Computed values

compound & space group & case & measured & functional & result \\
\hline
NbWO4 & P-421m & - & - & r2SCAN & unit-cell parameter a 4.933 Å; unit-cell edge length c 5.692 Å; ρ$_{calc}$ 8.171 g/cm3; ⟨d$_{NN}$⟩ 2.000 Å; Nb–neighbour distance averaged over the 6 closest atoms 2.080 Å \\
ordered HfSe$_{1.75}$Te$_{0.25}$ & #6 & - & - & PBE+D3(BJ) & unit-cell parameter a 6.471 Å; unit-cell edge length b 3.727 Å; unit-cell edge length c 12.38 Å \\
LuPdIn & #189 & Sn$_{In}$ center, 16.7% Sn substitution & - & r2SCAN & unit-cell parameter a 7.677 Å; unit-cell edge length c 3.661 Å; mean distance between the dopant and its 4 nearest neighbours 2.770 Å; ΔV$_{atom}$/V$_{atom}$ -0.252 % \\
HfZr3CN3 & Pmmm & Ti substituting for Hf, 1 in 4 & - & r2SCAN & unit-cell parameter a 3.246 Å; unit-cell edge length b 4.585 Å; unit-cell edge length c 6.505 Å; mean distance between the dopant and its 6 nearest neighbours 2.265 Å; ΔV$_{atom}$/V$_{atom}$ -0.891 % \\
Ti3C2F & P-4m2 & N substituting for C, 1 in 8 & - & PBEsol & unit-cell parameter a 2.901 Å; unit-cell edge length c 7.886 Å; mean distance between the dopant and its 6 nearest neighbours 2.181 Å; ΔV$_{atom}$/V$_{atom}$ -1.567 % \\
ZrAlN2 & P-3m1 & C substituting for N, 25% C & - & PBE & unit-cell parameter a 3.082 Å; unit-cell edge length c 5.374 Å; mean distance between the dopant and its 6 nearest neighbours 2.214 Å; ΔV$_{atom}$/V$_{atom}$ 4.065 % \\
ordered In$_{0.5}$Al$_{0.5}$As$_{0.25}$P$_{0.25}$Sb$_{0.5}$ & #25 & Sn$_{Al}$ center (next to 2 P and 2 Sb), 25% Sn substitution & - & PBE & unit-cell parameter a 4.448 Å; unit-cell edge length b 4.369 Å; unit-cell edge length c 12.33 Å; mean distance between the dopant and its 4 nearest neighbours 2.790 Å; ΔV$_{atom}$/V$_{atom}$ 4.055 % \\
Al$_{13}$Os$_{4}$ & #12 & Ga$_{Al}$ center (site 7 of 7), 3.85% Ga substitution & - & r2SCAN & unit-cell parameter a 17.57 Å; unit-cell edge length b 4.210 Å; unit-cell edge length c 7.796 Å; mean distance between the dopant and its 12 nearest neighbours 2.745 Å; ΔV$_{atom}$/V$_{atom}$ 0.046 % \\
Fe4Si3Ge & R3 & - & - & r2SCAN & unit-cell parameter a 6.277 Å; unit-cell edge length c 7.754 Å \\
B20 cobalt monogermanide & - & - & a = 4.631 Å (cubic B20 (FeSi type), powder, earlier published value) & PBE & unit-cell parameter a 4.639 Å \\
HfSiC$_{2}$ & #156 & - & - & PBEsol & unit-cell parameter a 3.291 Å; unit-cell edge length c 11.05 Å; ρ$_{calc}$ 7.389 g/cm3; ⟨d$_{NN}$⟩ 1.980 Å; minimum distance between any two atoms 1.882 Å \\
ordered Zr$_{0.25}$Ti$_{0.75}$Si$_{2}$ & #38 & Ge$_{Si}$ center (next to 2 Si and 4 Ti), 4.17% Ge substitution & - & r2SCAN & unit-cell parameter a 7.181 Å; unit-cell edge length b 3.577 Å; unit-cell edge length c 13.96 Å; mean distance between the dopant and its 6 nearest neighbours 2.539 Å; ΔV$_{atom}$/V$_{atom}$ 0.637 % \\
ordered AlAs$_{0.5}$Sb$_{0.5}$ & #3 & Ga$_{Al}$ center (site 2 of 2), 1 of 12 replaced & - & PBEsol & unit-cell parameter a 5.933 Å; unit-cell edge length b 5.927 Å; unit-cell edge length c 9.322 Å; mean distance between the dopant and its 4 nearest neighbours 2.560 Å; ΔV$_{atom}$/V$_{atom}$ -0.126 % \\
rutile iridium dioxide & - & (001) biaxial strain, ε$_{∥}$ = +0.75% & unstrained IrO2 (rutile, P42/mnm): a = 4.499, c = 3.155 Å & PBEsol & unit-cell parameter a 4.518 Å; unit-cell edge length c 3.149 Å \\
Sb2SSeTe & R3m & - & - & PBE+D3(BJ) & unit-cell parameter a 4.056 Å; unit-cell edge length c 28.22 Å; ρ$_{calc}$ 5.972 g/cm3; ⟨d$_{NN}$⟩ 2.856 Å; average interlayer distance d 9.407 Å \\
C11b niobium disilicide & #139 & - & NbSi2 (hexagonal, P6222): density 5.69 g/cm³ (from X-rays) & PBE & unit-cell parameter a 3.283 Å; unit-cell edge length c 8.258 Å; ρ$_{calc}$ 5.561 g/cm3; ⟨d$_{NN}$⟩ 2.692 Å; minimum distance between any two atoms 2.684 Å \\
HfReS$_{2}$Se$_{2}$ & #187 & Br$_{Se}$ center, ε$_{biaxial}$ = +2.4%, strain plane (0001) in the ordered-cell basis, doping level 1/8 & - & rev-vdW-DF2 & unit-cell parameter a 3.525 Å; unit-cell edge length c 12.32 Å; mean distance between the dopant and its 3 nearest neighbours 2.771 Å; ΔV$_{atom}$/V$_{atom}$ 0.513 % \\
Ti$_{2}$NbVSi$_{8}$ & #25 & - & - & r2SCAN & unit-cell parameter a 3.499 Å; unit-cell edge length b 3.564 Å; unit-cell edge length c 13.51 Å \\
ordered Hf$_{0.5}$Zr$_{0.5}$O$_{2}$ & - & thin (010)-oriented layer, thickness ≈ 7 Å, indexed as {100} in the underlying tetragonal cell & - & PBEsol & unit-cell parameter a 3.569 Å; unit-cell edge length b 10.31 Å; ⟨d$_{NN}$⟩ 2.009 Å; out-of-plane distance between the outermost atoms 5.694 Å \\
ordered In$_{0.5}$Ga$_{0.5}$P$_{0.5}$As$_{0.5}$ & #21 & Sn$_{Ga}$ center, ε$_{biaxial}$ = -2.4%, strain plane (110) in the ordered-cell basis, doping level 1/8 & - & PBE & unit-cell parameter a 5.696 Å; unit-cell edge length b 6.073 Å; unit-cell edge length c 11.46 Å; mean distance between the dopant and its 4 nearest neighbours 2.622 Å; ΔV$_{atom}$/V$_{atom}$ 1.745 % \\
Ag$_{2}$NiSn & #31 & - & - & PBEsol & unit-cell parameter a 4.552 Å; unit-cell edge length b 4.811 Å; unit-cell edge length c 5.888 Å; ρ$_{calc}$ 10.12 g/cm3; ⟨d$_{NN}$⟩ 2.744 Å; minimum distance between any two atoms 2.736 Å \\
B2 nickel monoaluminide & #221 & Ga$_{Al}$ center, 1 of 16 replaced & - & PBE & unit-cell parameter a 2.894 Å; mean distance between the dopant and its 8 nearest neighbours 2.513 Å; ΔV$_{atom}$/V$_{atom}$ 0.139 % \\
Ru$_{2}$B$_{3}$ & #194 & - & a = 2.905, c = 12.81 Å (hexagonal) & r2SCAN & unit-cell parameter a 2.910 Å; unit-cell edge length c 12.78 Å \\
CdSnPSb & #160 & - & - & PBEsol & unit-cell parameter a 4.351 Å; unit-cell edge length c 21.44 Å \\